[r2SCAN meta-GGA] ZrSi2-type hafnium digermanide, +2% uniaxial strain along [001]: volume = 17.9 Å³/atom [measured: unstrained HfGe2 (Cmcm): volume = 18.03 Å³/atom (diffraction)]
[r2SCAN meta-GGA] Cu3VSe4 (P-43m), started as P-43m: volume = 21.8 Å³/atom
[PET-MAD-S 1.6+D3(BJ) (machine-learned potential)] chalcopyrite silver gallium sulfide (I-42d, No. 122), +1.2% biaxial strain in the (100) plane: volume = 21.3 Å³/atom [measured: unstrained AgGaS2 (I-42d): volume = 21.15 Å³/atom (diffraction)]
[SevenNet-l3i5 (machine-learned potential)] Rb2TiCl5 (P4/mmm, No. 123) (remark: without LO-TO splitting): highest zone-center phonon = 307 cm-1
[PBEsol+DMFT] Hf3Zr3CoSb2 (P-62m, No. 189): largest lasting moment of a d shell in the paramagnet = 0.122 μB, largest instantaneous moment of a d shell = 1.444 μB, mass enhancement of the quasiparticles = 1.049
[LDA (VWN)] MnS (I-4m2): magnetic moment = 0.00 μB/atom
[PBEsol+D3(BJ)] C2H6Se6 (P21/c, No. 14), -1% uniaxial strain along [010]: calculated smallest direct gap = 0.685 eV
[TM] GaAlAs2 (P3m1): hole mass (harmonic mean over directions) = 0.211 m_e
[DFT (PBEsol)] Cs6TeSO8F2 (F-43m), +3% biaxial strain in the (111) plane, other dimensions held (remark: doubtful): hole mass (harmonic mean over directions) = 4.253 m_e
[HSEsol] LaEuAg2Cu2Ge4 (C222, No. 21): calculated band gap = 0.00 eV
[M06-HF] MgLa2ZrO6 (R-3): calculated smallest direct gap = 13.31 eV, median energy of the optical transitions = 17.97 eV
[MACE-MPA-0 (machine-learned potential)] Mn5CuGe2 (Amm2, No. 38), -3% uniaxial strain along [010]: energy relative to the unstrained cell = 5.233 meV/atom, uniaxial stress, positive in tension = -4.696 GPa